{"compound": "S₃Se₃TiZr₂", "space_group": "P3m1", "method": "rVV10", "E_f [eV per atom]": -1.41}
{"compound": "CdGa₂HfO₆", "space_group": "P3̄m1", "method": "DFT-LDA", "remark": "doubtful: it includes the strain energy of another functional's geometry", "E_f [eV per atom]": -2.37}
{"compound": "MgSSe", "space_group": "Cm", "method": "r²SCAN", "cell volume per atom [Å3/atom]": 22.6}
{"compound": "InTaF6", "space_group": "R-3m", "method": "r²SCAN", "E_f [eV per atom]": -3.12}
{"compound": "CaZrBi2", "space_group": "R-3m", "method": "r2SCAN-L", "density of states within about 0.2 eV of the Fermi energy [states/eV per atom]": 0.242, "Fermi velocity averaged over the Fermi surface [10⁵ m/s]": 5.162}
{"compound": "CoGeIrTi", "space_group": "I4̄m2", "system": "uniaxial strain ε = -1% along [001]", "method": "HSE", "E_strained − E_unstrained [meV/atom]": 1.182, "σ_uniaxial (tensile > 0) [GPa]": -1.435}
{"compound": "N₂SZr₂", "space_group": "I4/mmm", "method": "PET-OMAD-S (machine-learned potential)", "cell volume per atom [Å3/atom]": 20.1, "experimental value": "N2SZr2 (P-3m1): volume 14.43 Å³/atom (diffraction)"}
{"compound": "AsB₄N₂P", "space_group": "R3m", "system": "uniaxial strain ε = +0.8% along [112̄0]", "method": "r²SCAN", "theoretical Eg (direct) [eV]": 0.762}
{"compound": "CoFe₂Ge", "space_group": "P4/mmm", "method": "r²SCAN", "remark": "doubtful: the cell and its end members may not have kept one structure", "Fe₃Ge–Co₃Ge mixing energy (Pm3̄m endmembers as reference) [meV/atom]": -29.85}
{"compound": "CuNb₅", "space_group": "P4/mmm", "method": "MACE-MPA-0 (machine-learned potential)", "incompressibility [GPa]": 172}
{"compound": "Nb₇Ta₂", "space_group": "C2/m", "method": "GGA-PBEsol", "density of states within about 0.4 eV of the Fermi energy [states/eV per atom]": 1.378}
{"compound": "4H-ZnS", "space_group": "P63mc", "system": "+2% uniaxial strain along [11-20]", "method": "r²SCAN", "lattice constant a [Å]": 3.805, "unit-cell edge length c [Å]": 12.42, "density [g/cm^3]": 4.100, "average distance from each atom to its closest neighbor [Å]": 2.335, "minimum first-shell coordination distance d_min of Zn [Å]": 2.334, "longest Zn–neighbour distance in the first coordination sphere [Å]": 2.346, "experimental value": "unstrained ZnS (4H, P63mc): a = 3.82, c = 12.48 Å; unstrained ZnS (phase not stated): density 4.08 g/cm³ (CVD)"}
{"compound": "In3Al3N5Sb", "space_group": "Cm", "method": "r²SCAN", "E_f [eV per atom]": -0.49}
{"compound": "BaMoRuAs2", "space_group": "I-4m2", "method": "r²SCAN", "density [g/cm^3]": 7.286, "average distance from each atom to its closest neighbor [Å]": 2.684, "lattice constant a [Å]": 4.053, "unit-cell edge length c [Å]": 13.43, "average Mo-site bond length (8 nearest neighbors) [Å]": 2.680}
{"compound": "Ca2Pd3Al", "space_group": "R-3m", "method": "MACE-MPA-0 (machine-learned potential)", "lowest Γ-point phonon frequency excluding acoustic modes (imaginary reported as negative) [cm-1]": 72.45}
{"compound": "ordered In₀.₅Ga₀.₂₅Al₀.₂₅P", "space_group": "Cm", "system": "(100) plane strained biaxially by -2.4%", "method": "r²SCAN", "lattice constant a [Å]": 13.53, "lattice parameter b [Å]": 3.922, "unit-cell edge length c [Å]": 6.790, "density [g/cm^3]": 4.210, "average distance from each atom to its closest neighbor [Å]": 2.391, "minimum first-shell coordination distance d_min of In [Å]": 2.479}